Ti2Ag [Cmmm] | LDA (remark: doubtful: it includes the strain energy of another functional's geometry) | formation energy: 0.07 eV/atom; vs experiment: Ti2Ag (I4/mmm): formation enthalpy -0.02384 eV/atom (powder, direct synthesis calorimetry)
MgLa2SiSe6 [R-3] | vdW-DF-cx | mean electron effective mass: 0.47 m_e
Sr2ZnPBi [Cmc2_1], at 8 GPa | HSE | calculated band gap: 0.34 eV
HgIn4Sb4Te [R3m] | MACE-MPA-0 (machine-learned potential) | elastic constant C44: 13.03 GPa | Poisson's ratio (Hill average): 0.326 | longitudinal speed of sound in a polycrystal: 3.221 km/s | transverse speed of sound in a polycrystal: 1.637 km/s | elastic Debye temperature: 164.9 K
Sn4S5Se2Te [P3m1], -2.25% uniaxial strain along [11-20], other dimensions held | HSE06+D3(BJ) | density of states within about 0.4 eV of the Fermi level: 0.101 states/eV per atom
PbMgSe2 [R-3m], P-1 order with 50% unlike pairs | r²SCAN | volume: 24.9 Å³/atom
CdBr2, ultrathin sheet, +2% uniaxial strain in its plane, at right angles to a shortest lattice vector, other dimensions held | r²SCAN | lowest optical phonon at the zone centre (negative if imaginary): 74.12 cm⁻¹
ordered Ta2.5Nb0.5S4 [Pm], at 4.5 GPa | r²SCAN | longest distance from Ta to its first shell of neighbours: 2.835 Å | change in volume: -4.182 %
PbHgSe2 [P-3m1] | RPA@r²SCAN | energy relative to the P3m1 structure: 64.33 meV/atom
SnMoS4, sheet, +1.6% biaxial strain in its plane | HSE | ionization energy: 6.23 eV
Ca6VSO7 [F-43m] | r²SCAN (remark: doubtful: the average over energy may be far from the value at the Fermi level itself, and can even change the other way) | density of states within about 0.4 eV of the Fermi level: 0.275 states/eV per atom
Cs2AuBi [Cmcm], -3% biaxial strain in the (100) plane | LDA | calculated band gap: 0.72 eV
Au3Bi [I4/mmm] | PET-OMat-S (machine-learned potential) | formation energy: 0.04 eV/atom
ScNbRuIn [P4mm], +1.6% uniaxial strain along [100] | mTASK | density of states within about 0.2 eV of the Fermi level: 0.673 states/eV per atom | mean Fermi velocity: 2.771 10⁵ m/s
Pb3In2Zn2P4 [P-3m1] | HSE (remark: doubtful: it includes the strain energy of another functional's geometry) | formation energy: -0.08 eV/atom
RhGe4 [P3_121] | r²SCAN | calculated band gap: 0.00 eV; vs experiment: band gap 0 eV (hexagonal, a metal, no gap)